DFT (PBEsol) run on orthorhombic KYPdO₃ [Imm2] finished: volume = 13.7 Å³/atom
PET-OMat-S (machine-learned potential) run on trigonal PbSi₃C₂Ge₂ [P3m1], at 15 GPa finished: volume = 14.5 Å³/atom
SevenNet-0 (machine-learned potential) run on rock salt LaS [Fm3̄m] finished: volume = 25.4 Å³/atom [experiment: volume 24.24 Å³/atom (diffraction)]
DFT (PBEsol) run on FePtNi [P3m1], +3% biaxial strain in the (0001) plane finished: volume = 13.1 Å³/atom
r2SCAN meta-GGA run on orthorhombic SnSiO₄ [Cmmm], +1% uniaxial strain along [100] finished: volume = 9.9 Å³/atom
DFT (PBE) run on zinc-blende SnC [F-43m] finished: volume = 16.6 Å³/atom
DFT (PBE) run on Pb3SnF10 [Pmmm] finished: volume = 14.5 Å³/atom
DFT (PBEsol) run on rhombohedral SrCu₂Ga [R3̄m] finished: volume = 20.5 Å³/atom [experiment: volume 20.96 Å³/atom (diffraction)]
DFT (PBE) run on Fe3AlO6 [R3], +0.8% uniaxial strain along [0001] finished: volume = 9.8 Å³/atom
DFT (PBE) run on tetragonal Ba₂CuO₂Te [P4/mmm], -0.5% uniaxial strain along [001] finished: volume = 22.8 Å³/atom
DFT (PBE) run on trigonal MgCdCo₄O₆ [P3m1], +1.5% biaxial strain in the (0001) plane finished: volume = 12.8 Å³/atom
DFT (PBEsol) run on tetragonal AlVSe₄ [I4̄], +1.2% biaxial strain in the (001) plane finished: volume = 25.5 Å³/atom